Simulation summary

Task: estimate the HSE06 result for Mn5Si3O12 (Ia-3d) (remark: in the listed cell's axes, as a mean over any domains of the calculated C2/c structure).
Answer: stiffness matrix element C11 235 GPa, stiffness matrix element C12 106 GPa, stiffness matrix element C13 106 GPa, stiffness matrix element C33 235 GPa, stiffness matrix element C44 57.8 GPa and stiffness matrix element C66 57.8 GPa

Task: estimate the r²SCAN with independent particles and HSE06's gap, where absorption reaches 1 per μm result for marcasite-type ruthenium diantimonide (using the r²SCAN-relaxed structure) (remark: by direct transitions alone, 0.58 eV above the indirect gap).
Answer: calculated optical bandgap (Eg^opt) 1.07 eV
In experiments on it, the band gap is 0.3 eV (powder, 300 K, thermal activation of conductivity).

Task: estimate the LDA result for Cs2Ag2TiS4 (P42/mcm).
Answer: average volume per atom 25 Å³/atom
Experimentally, it has a volume of 27.35 Å³/atom (153 K, diffraction).

Task: estimate the r²SCAN, corrected for spin-orbit coupling result for NaOsO3 (Pnma).
Answer: calculated electronic band gap 0.4 eV
Measurements on NaOsO3 (Pnma) find a band gap of 0.1 eV (extrapolated to 0 K, by optical conductivity).

Task: estimate the optB86b-vdW result for MgIn2S4 (magnesium indium sulfide) (Imma).
Answer: isotropic shear modulus 25.6 GPa, Young's modulus of a randomly oriented polycrystal 68.3 GPa and ν_iso 0.336

Q: What does G0W0 and the Bethe-Salpeter equation, for the lowest exciton, which may be dark or indirect give for NaSc(SeO3)2 (Pnma) (using the r²SCAN-relaxed structure)?
A: The calculated optical bandgap (Eg^opt) is 5.52 eV.
Measurements on it find an optical gap of 5.5 eV (298 K, UV-vis diffuse reflectance).

Task: estimate the PBEsol result for marshite (copper(I) iodide).
Answer: formation energy per atom -0.1 eV per atom
Measurements on CuI (F-43m) find a formation enthalpy of -16.4 kcal/mol, or -0.356 eV/atom (298 K).

Q: What does PBE+D3 give for zinc-blende boron antimonide?
A: The average volume per atom is 18 Å³/atom.

Task: estimate the HSE06+D3 result for Cr2(SO4)3 (chromium(III) sulfate) (R-3) (remark: D3 may have made this false).
Answer: calculated smallest direct gap 4.97 eV

Task: estimate the HSE06 result for pyrite-type ruthenium disulfide.
Answer: unit-cell parameter a 5.599 Å
Experiment gives RuS2 (Pa-3) a = 5.58 Å (pyrite).

Q: What does PBE+D3 give for bcc iron (Im-3m)?
A: The longitudinal sound velocity is 6.42 km/s, the shear-wave speed is 3.44 km/s and the Debye temp. is 511 K.
Experimentally, it has a longitudinal speed of sound of 5.95 km/s (polycrystal, 295 K), a transverse speed of sound of 3226 m/s (bcc, polycrystal) and a Debye temperature of 477 K (0 K, from elastic constants).

Q: What does r²SCANh give for monoclinic thallium gallium diselenide?
A: The formation energy per atom is -0.7 eV per atom.

Task: estimate the PBE0 result for CrCl2 (Pnnm).
Answer: unit-cell parameter a 6.269 Å, lattice parameter b 6.911 Å and cell parameter along the c axis 3.459 Å
When CrCl2 (Pnnm) is measured, a = 5.974, b = 6.624, c = 3.488 Å (diffraction, on the paper's own axes).

Q: What does OFR2 give for cubic hafnium(IV) nitride?
A: The unit-cell parameter a is 6.670 Å.
Experimentally, Hf3N4 (I-43d) has a = 6.701 Å (powder X-ray diffraction).

Q: What does vdW-DF3-opt2 give for Pd2Al (Pnma)?
A: The average volume per atom is 14 Å³/atom.

Task: estimate the vdW-DF2 result for rock-salt europium sulfide (Fm-3m).
Answer: isotropic shear modulus 35.3 GPa, Young's modulus of a randomly oriented polycrystal 85.3 GPa, ν_iso 0.206, stiffness matrix element C11 118 GPa, stiffness matrix element C12 13.4 GPa and stiffness matrix element C13 13.4 GPa
Measurements on it find a C11 of 130 GPa (ultrasonic velocity) and a C12 of 11 GPa (ultrasonic velocity).